DFT results

1. TaB₂ (tantalum diboride) [P6/mmm, hexagonal], one Cl atom captured by the B monovacancy, Cl in 1-fold B coordination: PBEsol on rescaled r2SCAN geometries (remark: not checked against measurements; the real crystal is probably full of vacancies, unlike this ideal one; the small cell strains the interstitial, raising its energy) binding energy of interstitial Cl to the vacancy (positive if they attract, without zero-point energy) 2.52 eV, binding energy of interstitial Cl to the vacancy (positive if they attract, with zero-point energy from r2SCAN) 2.55 eV
2. β-Ga2O3 [C2/m], Ge on Ga's site next to Zn on Ga's site, charge +1, spin 1/2, on the Ga site with 4 O at a mean 1.84 Å and the Ga site with 4 O at a mean 1.84 Å, about C1 symmetry, nucleus: Ga with 4 O at 1.81 to 1.91 Å, 1.91 Å from the atom with the most spin: HSE06 (remark: the isotropic part lacks core polarization) principal ⁶⁹Ga hyperfine value (smallest in size) -64.0 MHz, principal ⁶⁹Ga hyperfine value (middle in size) -65.6 MHz, principal ⁶⁹Ga hyperfine value (largest in size) -67.7 MHz
3. PdSi (palladium monosilicide) [Pnma, orthorhombic], MnP-type, b < a < c: RPBE lattice constant a 5.668 Å, lattice constant b 3.467 Å, lattice constant c 6.236 Å [lab value: a = 5.65, b = 3.4, c = 6.15 Å (powder, X-ray diffraction, on the paper's own axes)]
4. GeO₂/Ge(111) interface with a nearby oxygen vacancy, layer: amorphous GeO₂, distance from interface 1: 0.6 Å, bonded atoms: 2 Ge: HSE06 (remark: one site in one model) net spin moment (charge state 0) 0.00 μB, shortest distance across the vacancy, Ge-Ge (charge state 0) 2.56 Å
5. HCO adsorbed on Ru(10-15) precovered with 1.8 PhEt per nm², 1.69 nm² cell, PhEt: ethylbenzene: rev-vdW-DF2 (remark: this method missed its lab check on clean surfaces) formation energy (against CH4(g), H2O(g) and H2(g)) 0.83 eV
6. bilayer of H-WSeTe (Te-W-Se from the bottom) on H-WSeTe (Se-W-Te from the bottom) in AbA BcB stacking, stacking order: bottom → top, anions: uppercase: HSE06-D3(BJ) on r2SCAN+rVV10 geometries (remark: not checked against measurements) electrostatic potential step (vacuum above minus below) -28.0 mV
7. bare, distorted (100) surface of cubic TaN, C atom (bonded to H and 2 C; one of 4 alike) of intact adsorbed benzotriazole, 0.65 nm⁻² coverage: r2SCAN ΔSCF on r2SCAN+rVV10 geometries (remark: not checked against measurements; the thin slab distorts; the surface is metastable, as it has a lower form; the slab is probably too thin, so it may be 0.4 eV off) core-level C 1s binding-energy shift (relative to C bonded to H and 2 C in gaseous benzotriazole, a mean over 4 such atoms, after adding the adsorbate-free surface's work function) -2.39 eV, initial-state part of the C 1s shift (relative to C bonded to H and 2 C in gaseous benzotriazole, a mean over 4 such atoms, after adding the adsorbate-free surface's work function) -0.27 eV, final-state (screening) part of the C 1s shift (relative to C bonded to H and 2 C in gaseous benzotriazole, a mean over 4 such atoms, after adding the adsorbate-free surface's work function) -2.12 eV
8. surface-hydroxylated α-Al₂O₃(0001) with bridge-bonded OH at an areal density of 15.3 nm⁻², band of the Hf-O stretch of O bonded to C and Hf (mixed with the motion of the slab's own bonds; skeletal bend at Al bonded to six O; 2 modes per cell) at the reacting site after the step O-H* + Hf(OMe)4 → O-Hf(OMe)3* + MeOH, simulation cell of 1.4 nm²: rev-vdW-DF2 (remark: such values missed their lab check in r2SCAN+rVV10; the product may have lower forms; less sure, as it couples to atoms that were held) harmonic wavenumber (intensity-weighted mean) 426 cm-1
9. Q³ α-cristobalite SiO₂(101) surface (4.9 SiOH nm⁻²), band of the symmetric C-H stretch of CH3 bonded to N (4 modes per cell) at the reacting site after the step O-SiMe3* + ZrCp(NMe2)3 → O-Zr(C5H5)(NMe2)2* + SiMe3(NMe2) (earlier: SiMe3(NMe2) binds at O-H and loses NMe2 as HNMe2), simulation cell of 1.6 nm²: rev-vdW-DF2 (remark: the product may have lower forms) mean length of the stretching bonds 1.109 Å
10. NH2 adsorbed on bare ZrN(100), coverage 0.73 per nm², intact: r2SCAN+rVV10 (remark: this method missed its lab check; the program warned about an electronic state) adsorption energy (negative if bound) -3.58 eV
11. Si (silicon), Ge_{Si}–Nᵢ pair, M_tot = 1 μ_B at q = 0, M_tot = 0 μ_B at q = -1, metastable state at q = 0: HSE06 (remark: such values missed their lab check) relaxation energy (charge 0, from the geometry of charge -1) 0.14 eV, Huang Rhys factor (charge 0, from the geometry of charge -1) 6.6, effective phonon energy (charge 0, along the 0/-1 configuration coordinate) 22 meV, relaxation energy (charge -1, from the geometry of charge 0) 0.15 eV, Huang Rhys factor (charge -1, from the geometry of charge 0) 8.5, effective phonon energy (charge -1, along the 0/-1 configuration coordinate) 18 meV
12. NiCl₂ on the Ni/Si-terminated (111) surface of NiSi at an initial I coverage of 5.2 atoms nm⁻², A = 1.16 nm²: rev-vdW-DF2 (remark: the layer rearranges into a higher form than its reference, and a lower one may exist; it may split as it lands) shortest bond from adsorbate Ni to surface Si 2.25 Å, shortest bond from adsorbate Ni to surface Ni 2.52 Å, shortest bond from adsorbate Cl to surface Ni 2.37 Å, shortest bond from adsorbate Cl to surface Si 2.17 Å, longest Ni-Cl bond length within the adsorbate 2.42 Å
13. a-InGaZnO₄, O atom (bonded to 1 In, 1 Ga and 1 Zn; 2.79 Å from the defect) at an O vacancy with one H 2.2 Å away (charge -1; as H on metal; the missing O was bonded to 1 Ga and 2 Zn; the metals nearest to the vacant site are Zn at 1.6 Å, Ga at 1.7 Å, Zn at 1.7 Å, Zn at 2.7 Å and Zn at 3.3 Å): r²SCAN (remark: not checked against measurements; a learned potential made the glass; it may ionize in a larger cell; metals trap two of the electrons, and in HSE06 such forms are almost never as stable as charge +1; without the cell's charged background, about 0.2 eV higher per unit of positive charge; with the core hole its sign may differ) initial-state O 1s binding-energy shift (relative to its element's mean in the defect-free film) -0.47 eV, initial-state O 1s binding-energy shift (relative to the same atom without the defect) -0.20 eV
14. ferroelectric lithium tantalate, vanadium-on-Ta substitution: r2SCAN with HSE06 band edges (remark: such peaks were too low in GaN; this method missed its lab check on levels) emission peak if radiative (hole capture at charge -1) 2.25 eV
15. SiCl₂/Rh(100): r2SCAN+rVV10//rev-vdW-DF2 (remark: the same calculation in rev-vdW-DF2 missed its lab check on binding energies; some starts fell apart, so it may be short-lived) harmonic free energy of adsorption at 10 Pa (200 °C) -2.90 eV, harmonic free energy of adsorption at 10 Pa (300 °C) -2.64 eV, harmonic free energy of adsorption at 10 Pa (400 °C) -2.39 eV
16. 4H-silicon carbide, Cl_{C}–Mg_{Si} pair, 4H polytype, charge 0, spin 1/2, on the hexagonal site of C and the quasi-cubic site of Si, about C1 symmetry, nucleus: Mg with 3 C at 2.02 to 2.03 Å and 1 Cl at 2.32 Å, part of the defect, 3.87 Å from the atom with the most spin: DD-PBE0 on HSE06 geometries quadrupole coupling eQVzz/h of ²⁵Mg 28.0 MHz, net spin on the atom (in its Voronoi cell) 0.002 electrons
17. excess Sb atom in a SiC:H dielectric with 42% H, averaged over cells with only the lowest-energy site of each counted: r²SCAN (remark: not checked against measurements; the glass is a bond-switching model) transition level above valence band (+1/0) 0.67 eV, transition level above valence band (0/-1) 1.92 eV
18. zero-bias junction of w-Ga₀.₆₇Sc₀.₃₃N(0001) with Rh-terminated RhAl(001) on both sides, abrupt-interface single-domain slab with 8 cation planes, minority cations forming ordered zigzag chains, film lattice imposed in plane on CsCl-type RhAl: LDA on r2SCAN+rVV10 geometries (remark: the same calculation in r2SCAN+rVV10 missed its lab check; includes any change in the interface's bonding) change in the electron barrier on polarization switching (pointing away from the electrode minus toward it) 0.46 eV
19. clean (101̄0) surface of AlN, C atom (bonded to H and 2 C; C-C 1.39 to 1.41 Å; one of 2 alike) of adsorbed HfCp(NMe2)3 (with a ligand detached from its metal), 0.59 nm⁻² coverage: PBEsol ΔSCF on r2SCAN+rVV10 geometries (remark: not checked against measurements; partly dissociated, with a bond stretched by over 18%; at best metastable, as a reacted form is lower) core-level C 1s binding-energy shift (relative to C bonded to H, 2 C and Hf in gaseous HfCp(NMe2)3) -0.60 eV
20. ligand-exchange equilibrium [TeF₃(OH)(H₂O)] + HF ⇌ [TeF₄(H₂O)] + H₂O in water: PBE0-D3(BJ)/SMD//B3LYP-D4 with 12 explicit outer waters (remark: not checked against measurements, and ωB97M-V/SMD's mean absolute error on binding constants is 2.5 log units) log10 of the equilibrium constant at 25 °C -1.3
21. the reaction SiH3Cl* → SiH2Cl* + H* on Si-terminated tetragonal MoSi2(112) precovered with 4.0 N(CH3)2 per nm², 1.24 nm² cell: RPBE//rev-vdW-DF2 (remark: the reactant is unbound in this method, so this means little) activation barrier from the adsorbed reactant 1.36 eV
22. interstitial Mn in OSG (SiCOH) (a quarter of bridging linkages CH₂), q = 0, ensemble mean over amorphous models, lowest-energy site in each: PBEsol on r2SCAN geometries (remark: not checked against measurements; the glass is a bond-switching model) solution energy (against bulk Mn) 3.16 eV, solution energy (against a free Mn atom) -1.40 eV
23. aqueous-phase process [Ba(C₅H₇O₂)(H₂O)₇]⁺ + H₂O → [Ba(C₅H₇O₂)(OH)(H₂O)₇] + H⁺, ligand, in any protonation state: acetylacetonate: ωB97M-V/C-PCM//B3LYP-D4 with no outer waters and a literature proton hydration energy (remark: the same calculation in ωB97M-V/SMD missed its lab check) pKa at 25 °C 13.9
24. amorphous indium gallium zinc oxide with an atomic ratio of In:Ga:Zn = 5:1:6, Zn atom (bonded to 4 O; 3.11 Å from the defect) at an O vacancy holding one H (charge +1; as H on metal; the missing O was bonded to 2 In and 1 Ga; nearest metals Ga at 1.8 Å, In at 2.5 Å, In at 2.5 Å, Zn at 3.2 Å and In at 3.6 Å): LAK on r2SCAN geometries (remark: such values missed their lab check; a learned potential made the glass) quadrupole coupling C_Q of ⁶⁷Zn 27.1 MHz
25. interstitial H near the interface of ZrO2/SiO2 on Si(001), 0.7 Å into the amorphous SiO2 from interface 2, the first interface of SiO2 with ZrO2, bonded to 1 O at charge +1, bonded to 1 Si at charge -1: r²SCAN (remark: one site in one model; shallow levels aren't counted; includes a wider rearrangement of the stack; its depth differs with its charge) stable charge with the Fermi level at the VBM of Si 1 e, stable charge with the Fermi level at the CBM of Si -1 e
26. interstitial Mo in amorphous Hf₂Si₂O₅N₂, charge state +3, EF at midgap, averaged over the lowest-energy site of each cell: r2SCAN+rVV10 on r2SCAN geometries (remark: not checked against measurements; a learned potential made the glass) solution energy (against bulk Mo) 2.14 eV, solution energy (against a free Mo atom) -3.85 eV
27. a-InGaO (In:Ga = 1:1), metal atom (of those within 4 Å) whose 1s level changes most at an O vacancy (charge +2): LAK on r2SCAN geometries (remark: such values missed their lab check; a learned potential made the glass; some sites include a lasting rearrangement of the glass) size of the quadrupole coupling C_Q of ⁷¹Ga (mean over 11 sites where that is Ga) 21.6 MHz, size of the quadrupole coupling C_Q of ⁷¹Ga (lowest of 11 sites where that is Ga) 7.9 MHz, size of the quadrupole coupling C_Q of ⁷¹Ga (highest of 11 sites where that is Ga) 36.0 MHz, scatter (1σ) of the size of the quadrupole coupling C_Q of ⁷¹Ga (over 11 sites where that is Ga) 9.5 MHz, size of the quadrupole coupling C_Q of ⁷¹Ga (mean over the 5 sites where it's bonded to 4 O) 26.3 MHz, size of the quadrupole coupling C_Q of ⁷¹Ga (mean over the 6 sites where it's bonded to 5 O) 17.7 MHz
28. TaSi2 [P6222], free-standing 0.22 nm thick (0001) film, 1 atomic layer, 300 K, current along [11-20]: r²SCAN (remark: not checked against measurements; the relaxation wasn't fully converged; magnetic here, unlike the bulk, perhaps spuriously; the density wasn't fully converged) ballistic conductance per width 4.19 G₀/nm, ballistic conductance per cross-sectional area 1.49 ×10¹⁵ S/m², ratio to the bulk's ballistic conductance per area 3.98, ratio to the bulk's conductivity (at the same constant relaxation time) 5.92, share of the ballistic conductance in the majority spin channel 30 %
29. C_i near the Al₂O₃/4H-SiC(0001) interface, interface 2, 4H-SiC(0001̄) (C face) against a-Al₂O₃, site 0.6 Å into the Al₂O₃, nearest neighbours 1 C + 1 O for charge +2 and 1 Al + 1 C + 1 O for charge -4: HSE06 (remark: one site in one model; a metastable level; includes a wider rearrangement of the stack; not converged with the cell's size; this method missed its lab check) transition level above valence band of 4H-SiC (-1/-2) 1.23 eV, transition level below conduction band of 4H-SiC (-1/-2) 1.90 eV, transition level above valence band of amorphous Al2O3 (-1/-2) 3.62 eV, transition level below conduction band of amorphous Al2O3 (-1/-2) 1.81 eV, transition level above valence band of 4H-SiC (-3/-4) 1.49 eV, transition level below conduction band of 4H-SiC (-3/-4) 1.65 eV
30. dimer-reconstructed Si₀.₅Ge₀.₅(100) bearing OH on Si and H on Ge in all dimers, in an alternating left-right pattern along the row, Zn atom (in C2H5Zn; bonded to C, and to O of the surface) of the adsorbed product of the step O-H* + ZnEt2 → O-ZnEt* + C2H6, 0.82 nm⁻² coverage: PBEsol ΔSCF on r2SCAN+rVV10 geometries (remark: not checked against measurements; one random arrangement of the alloy; the product may have lower forms) core-level Zn 2p3/2 binding-energy shift (relative to Zn bonded to 2 C in gaseous ZnEt2) -0.95 eV
31. BN [F-43m], Rh on B's site: r2SCAN with HSE06 band edges highest stable charge 2 e
32. WN (tungsten mononitride) [Pm3̄m, cubic], Ir_{W}: r²SCAN (remark: not checked against measurements) solution energy (against bulk Ir and bulk W) 2.11 eV